Computed values

formula & space group & expt. & functional & remark & mean atomic volume [Å3/atom] \\
\hline
Au4Ag5 & I4/mmm & - & EAM (force field) & - & 16.9 \\
Pd2AuZn6 & P-62m & - & PET-OMAD-S (machine-learned potential) & - & 14.4 \\
RuZnO$_{4}$ & P2/c, #13 & - & r²SCAN & - & 10.6 \\
Ag$_{5}$CuAu$_{2}$ & Pmm2, #25 & - & MACE-MPA-0 (machine-learned potential) & - & 17.3 \\
Ba$_{4}$InGa$_{3}$Bi$_{4}$ & P3m1, #156 & - & PET-MAD-S 1.6 (machine-learned potential) & - & 34.9 \\
FrCdP & P4/nmm, #129 & - & PET-MAD-S 1.6+D3(BJ) (machine-learned potential) & - & 30.9 \\
Y$_{3}$IrNi$_{2}$Al$_{3}$ & P-62m, #189 & - & SevenNet-0 (machine-learned potential) & - & 18.7 \\
NbPd$_{5}$Si & Cmmm, #65 & - & r²SCAN & - & 15.3 \\
Cs$_{2}$Rh$_{2}$NiS$_{4}$ & Fmmm, #69 & - & r²SCAN & doubtful & 25.7 \\
Ra$_{2}$SH$_{2}$ & I4/mmm, #139 & - & HSE & - & 24.9 \\
Ag3VSe4 & P-43m & - & HSE & doubtful: two programs disagree under PBEsol & 30.5 \\
ZrVS$_{2}$Se$_{2}$ & P2/m, #10 & - & rev-vdW-DF2 & - & 20.9 \\
Be$_{2}$ZnCdSTe$_{3}$ & C2, #5 & - & HSE & - & 24.6 \\
monoclinic Al$_3$GaInO$_8$ & Cm, #8 & - & r²SCAN & - & 10.3 \\
ScNi4As2 & P42/mnm & - & r²SCAN & - & 13.2 \\
Zn$_{4}$Se$_{2}$TeS & Pm, #6 & - & Stillinger-Weber (force field) & - & 23.6 \\
zinc metasilicate ilmenite & - & ZnSiO3 (C2/c): volume 11.05 Å³/atom (diffraction) & r²SCAN & - & 9.0 \\
Ir$_{2}$CuPd & F222, #22 & - & mBEEF & - & 13.3 \\
Sc$_{4}$Pt$_{2}$CuCd & C2/m, #12 & - & r²SCAN & - & 18.3 \\
Cu2P & Fm-3m & - & r²SCAN & - & 13.5 \\
Yb$_{2}$Co$_{3}$NiSi$_{4}$ & C222, #21 & - & MACE-MPA-0 (machine-learned potential) & - & 14.9 \\
Pt$_{8}$PdCu$_{2}$ & C2/m, #12 & - & r²SCAN & - & 14.6 \\
Ti$_{4}$AgGa$_{3}$ & P4/mmm, #123 & - & r²SCAN & - & 15.8 \\
ordered Hf$_{0.5}$Zr$_{1.5}$Pd & P4mm, #99 & - & PET-OMAD-S (machine-learned potential) & - & 19.3 \\